With r2SCAN+rVV10, we obtain for rutile TiO2 with 4 In for Ti and 4 Sb for Ti in 8 formula units (lowest arrangement found, stress-free, space group P-421m, the ideal rutile cell's axes a ≤ b) (remark: not checked against measurements) a cell length a of 4.748 Å, a length of lattice vector b of 4.748 Å, a unit-cell dimension c of 3.233 Å and a volume per formula unit of 36.45 Å³.
With PBEsol, we obtain for wurtzite AlN:Zr with 6.25% cation-site substitution and 2.08% of cation sites vacant for charge compensation ((0001) film at +2% biaxial strain, one quasi-random Al44Zr3N48 cell) (remark: not checked against measurements) an a-axis lattice parameter of 3.221 Å and a cell length c of 4.879 Å.
Calculations on lanthanum-doped Hf0.5Zr0.5O2 in the polar Pca2_1 phase, La on 12.5% of cation sites with compensating V_O on 3.12% of O sites (stress-free, one quasi-random Hf14Zr14La4O62 cell) with PBEsol (remark: not checked against measurements) yield an a-axis lattice parameter of 5.279 Å, a unit-cell dimension along the b axis of 5.106 Å and a cell length c of 5.149 Å.
With r²SCAN, we obtain for (Zn, Nb) co-doped layered hexagonal GaN with 4.17% Zn and 2.08% Nb on the cation sites, layers held flat (stress-free, one quasi-random Ga45Zn2NbN48 cell) (remark: not checked against measurements) an a-axis lattice parameter of 3.308 Å and a cell length c of 4.763 Å.
Calculations on wurtzite Al0.67Sc0.33N doped with 16.7% Ga on the cation sites ((0001) film at -2% biaxial strain, one quasi-random Al24Sc16Ga8N48 cell) with r²SCAN (remark: not checked against measurements) yield an a-axis lattice parameter of 3.207 Å and a cell length c of 5.177 Å.
With PBEsol, we obtain for (Ca, Nb)-codoped w-GaN with Ca on 4.17% and Nb on 2.08% of cation sites (stress-free, one quasi-random Ga45Ca2NbN48 cell) (remark: not checked against measurements) an a-axis lattice parameter of 3.213 Å and a cell length c of 5.212 Å.
With r2SCAN+rVV10, we obtain for layered hexagonal ZnO (constrained planar) with 50% of the cations replaced by Mg in complete columns along the c axis (stress-free, Zn24Mg24O48 cell) (remark: not checked against measurements) an a-axis lattice parameter of 3.459 Å and a cell length c of 4.269 Å.
Experimentally, ZrRhSn (P-62c) has a = 7.342, c = 7.218 Å (X-ray diffraction). With r²SCAN, we obtain for ZrRhSn (#190) an a-axis length of 7.353 Å and a cell length c of 7.300 Å.
With LDA, we obtain for anatase TiO2 co-doped with 1 Sc on Ti and 1 Cl on O sites per 8 formula units (lowest arrangement found, stress-free, space group Cm, the ideal anatase cell's axes a ≤ b) (remark: not checked against measurements; functionals give different space groups) a cell length a of 3.774 Å, a length of lattice vector b of 3.853 Å, a unit-cell dimension c of 9.575 Å, a volume per formula unit of 34.81 Å³ and a largest deviation of α, β or γ from 90° of 0.8 °.
Calculations on polar orthorhombic (Pca21) ZrO2 ((011) film at +2% biaxial strain) with r2SCAN+rVV10 (remark: not checked against measurements) yield an a-axis lattice parameter of 5.376 Å, a unit-cell dimension along the b axis of 5.066 Å and a cell length c of 5.102 Å.
Calculations on w-Al0.75Sc0.25N:(Be,O) with Be substituting 4.17% of cations and O substituting 4.17% of anions (stress-free, one quasi-random Al34Sc12Be2N46O2 cell) with r²SCAN (remark: not checked against measurements) yield an a-axis lattice parameter of 3.224 Å and a cell length c of 4.981 Å.
With r2SCAN+rVV10, we obtain for anatase TiO2:Pb (1 Pb replacing Ti, 1 O vacancy, 16-formula-unit cell) (lowest arrangement found, stress-free, space group Pm, the ideal anatase cell's axes a ≤ b) (remark: not checked against measurements) a cell length a of 3.774 Å, a length of lattice vector b of 3.786 Å, a unit-cell dimension c of 9.640 Å, a volume per formula unit of 34.43 Å³ and a largest deviation of α, β or γ from 90° of 1.0 °.
With LDA, we obtain for rutile TiO2 with 1 Ti replaced by Si in a supercell of 8 formula units ((101) film clamped to the lattice of RuO2, space group P-1, the ideal rutile cell's axes) (remark: not checked against measurements) a cell length a of 4.550 Å, a length of lattice vector b of 4.430 Å, a unit-cell dimension c of 2.900 Å, a volume per formula unit of 29.23 Å³ and a largest deviation of α, β or γ from 90° of 0.1 °.
Calculations on yttrium-doped HfO2 in the polar Pca2_1 phase, Y on 6.25% of cation sites with compensating V_O on 1.56% of O sites ((111) film at +2% biaxial strain, one quasi-random Hf30Y2O63 cell) with PBEsol (remark: not checked against measurements) yield an a-axis lattice parameter of 5.282 Å, a unit-cell dimension along the b axis of 5.076 Å and a cell length c of 5.104 Å.
With r²SCAN, we obtain for Lu3Pt4 (#148) a hexagonal lattice constant a of 12.884 Å and a c-axis length of the hexagonal unit cell of 5.637 Å.
With r²SCAN, we obtain for wurtzite GaN with Nd on 16.7% of the cation sites (stress-free, one quasi-random Ga40Nd8N48 cell) (remark: not checked against measurements) an a-axis lattice parameter of 3.311 Å and a cell length c of 5.315 Å.
With LDA, we obtain for wurtzite AlN with In on 4.17% of the cation sites and Lu on 4.17% of the cation sites (stress-free, one quasi-random Al44In2Lu2N48 cell) (remark: not checked against measurements) an a-axis lattice parameter of 3.130 Å and a cell length c of 4.992 Å.
Calculations on calcium-doped HfO2 in the polar Pca2_1 phase, Ca on 6.25% of cation sites with compensating V_O on 3.12% of O sites ((001) film at -2% biaxial strain, one quasi-random Hf30Ca2O62 cell) with r²SCAN (remark: not checked against measurements) yield an a-axis lattice parameter of 5.152 Å, a unit-cell dimension along the b axis of 4.933 Å and a cell length c of 5.167 Å.
With PBEsol, we obtain for (Zn, Sn)-codoped w-GaN with Zn on 8.33% and Sn on 8.33% of cation sites (stress-free, one quasi-random Ga40Zn4Sn4N48 cell) (remark: not checked against measurements) an a-axis lattice parameter of 3.216 Å and a cell length c of 5.230 Å.
Calculations on layered hexagonal (held flat) AlN with Mg on 25% of the cation sites and Ta on 12.5% of the cation sites (clamped to the wurtzite phase's (0001) plane at -1% biaxial strain, one quasi-random Al30Mg12Ta6N48 cell) with r2SCAN+rVV10 (remark: not checked against measurements) yield an a-axis lattice parameter of 3.185 Å and a cell length c of 4.518 Å.
Calculations on polar orthorhombic (Pca21) Hf0.5Zr0.5O2 with Gd on 6.25% of the cation sites, Si on 3.12% of the cation sites and compensating vacancies on 1.56% of the O sites (stress-free, one quasi-random Zr15Hf14Gd2SiO63 cell) with LDA (remark: not checked against measurements) yield an a-axis lattice parameter of 5.202 Å, a unit-cell dimension along the b axis of 5.017 Å and a cell length c of 5.041 Å.
With LDA, we obtain for rutile TiO2 with 2 In for Ti and 2 interstitial Li in 8 formula units (lowest arrangement found, stress-free, space group C2, the ideal rutile cell's axes a ≤ b) (remark: not checked against measurements) a cell length a of 4.749 Å, a length of lattice vector b of 4.800 Å, a unit-cell dimension c of 2.974 Å, a volume per formula unit of 33.84 Å³ and a largest deviation of α, β or γ from 90° of 3.0 °.
Calculations on wurtzite AlN with Mg on 16.7% of the cation sites and Ta on 8.33% of the cation sites ((0001) film at +1% biaxial strain, one quasi-random Al36Mg8Ta4N48 cell) with LDA (remark: not checked against measurements) yield an a-axis lattice parameter of 3.195 Å and a cell length c of 4.940 Å.
Calculations on (Al + Ta)-doped rutile TiO2 (8-f.u. cell, Ti sites substituted with 4 Al and 4 Ta) (lowest arrangement found, stress-free, space group P-421m, the ideal rutile cell's axes a ≤ b) with LDA (remark: not checked against measurements) yield a cell length a of 4.540 Å, a length of lattice vector b of 4.540 Å, a unit-cell dimension c of 2.943 Å and a volume per formula unit of 30.33 Å³.